First-principles data

Crystal, Symmetry, System, Functional, Remark, Result, lab value
MoSSe, Cm, (100) in-plane biaxial strain of +0.75%, GW (G0W0 from r²SCAN), -, computed band gap 1.30 eV, "MoSSe (P3m1): optical gap = 1.78 eV (film, 1 layer, 0 K, photoluminescence of the neutral exciton)"
MoPtAl2, P4/mmm, "-3% biaxial strain in the (001) plane, other dimensions held", PBEsol, without LO-TO splitting, highest zone-center phonon frequency 399 cm⁻¹, -
In3GaAs2NSb, Cm, -, HSE06, -, density of states within about 0.4 eV of the Fermi level 0.140 states/eV per atom, -
Sc2SiTe, R-3m, (10-10) in-plane biaxial strain of +2%, PET-OMat-S (machine-learned potential), -, lowest optical phonon at the zone centre (negative if imaginary) 121.1 cm⁻¹, -
Pb2CdS2Se, P-3m1, -, HSE06, -, volume 25.2 Å³ per atom, -
Mg4STe3, Cm, -2% biaxial strain in the (001) plane, PBE0, -, computed smallest direct gap 3.431 eV, -
rock-salt hafnium(IV) carbide, Fm-3m, -, PET-MAD-S 1.6 (machine-learned potential), -, volume 12.5 Å³ per atom, -
TiRuFeGe, F-43m, -, PBEsol, -, lowest optical phonon at the zone centre (negative if imaginary) 225.1 cm⁻¹, -